barium titanium trisulfide [P4mm] | r2SCAN | V/N 22.6 Å^3/atom; vs measured: BaTiS3 (P63/mmc): volume = 22.92 Å³/atom (diffraction)